Simulation summary

| Crystal | Symmetry | Functional | Bulk modulus [GPa] | expt. |
|---|---|---|---|---|
| Sr₃TiSn₂O₉ | P3̄m1 | HSE06 | 176 | - |
| In2Au4SbBi | Fmmm | r2SCAN | 77 | - |
| AlNb₄ | C2/m | PET-OMat-S (machine-learned potential) | 153 | - |
| CaAg2Sn3 | P6/mmm | HSEsol | 60 | - |
| EuRhSi | P4/nmm | SevenNet-0 (machine-learned potential) | 71 | - |
| VTi2SiC4 | P3m1 | HSE06 | 201 | - |
| TiMo2 | Cmcm | PET-OMAD-S (machine-learned potential) | 190 | - |
| Mg₂NiCu₃ | R3̄m | PET-OMat-S (machine-learned potential) | 100 | - |
| Zr2PdIn | P4/mmm | SevenNet-l3i5 (machine-learned potential) | 78 | - |
| ordered ScGa₀.₅Al₁.₅ | R3̄m | PBEsol | 93 | - |
| Lu2InGaN4 | Amm2 | PBEsol | 137 | - |
| TaNbSb2 | Pmm2 | PBEsol | 144 | - |
| ordered Mg₀.₇₅Hg₀.₂₅S₀.₂₅Se₀.₇₅ | Amm2 | MACE-MPA-0 (machine-learned potential) | 47 | - |
| TaVFe₄Ga₂ | I4/mmm | MACE-MPA-0 (machine-learned potential) | 196 | - |
| Nb₃Ta₄Mo | P4/mmm | PET-OMat-S (machine-learned potential) | 187 | - |
| SrLa₂SnO₆ | R3 | MACE-MPA-0 (machine-learned potential) | 101 | - |
| CaZn₃Ga | I4mm | PET-OMat-S (machine-learned potential) | 56 | - |
| TaNiSi | P6̄2m | MACE-MPA-0 (machine-learned potential) | 209 | - |
| InGaTe₅ | I4̄ | PET-OMAD-S (machine-learned potential) | 24 | - |
| Al₂Se₂S | Cm | rVV10 | 40 | - |
| xenotime-type lutetium orthoarsenate | - | PET-OMAD-S (machine-learned potential) | 118 | - |
| Hf₃LiAl₂ | P4/mmm | PET-MAD-S 1.6 (machine-learned potential) | 103 | - |
| ordered Cd₀.₂₅Hg₀.₂₅Zn₀.₅Se | R3m | SOGGA | 58 | - |
| ordered Mg₀.₄Cd₀.₆S | I4̄m2 | r2SCAN | 61 | - |
| TiVPd₂Si₄ | P4/mmm | PBEsol | 173 | - |
| ordered Zn₀.₅Cd₀.₅SnP₁.₅Sb₀.₅ | P1 | PET-OMAD-S (machine-learned potential) | 59 | - |
| dimagnesium germanide | P4/nmm | PBEsol | 53 | Mg2Ge (Fm-3m): bulk modulus 54.6 GPa (single crystal, from measured single-crystal elastic constants) |
| MgYAlSi₂ | P3m1 | HSE06 | 74 | - |
| TiPd₄ | I4/m | MACE-MPA-0 (machine-learned potential) | 162 | - |
| orthorhombic calcium dihydride | - | r2SCAN | 49 | - |
| Cs2RhF5 | P4/mmm | PBEsol | 25 | - |
| TiWRhAl₃ | Amm2 | SevenNet-0 (machine-learned potential) | 165 | - |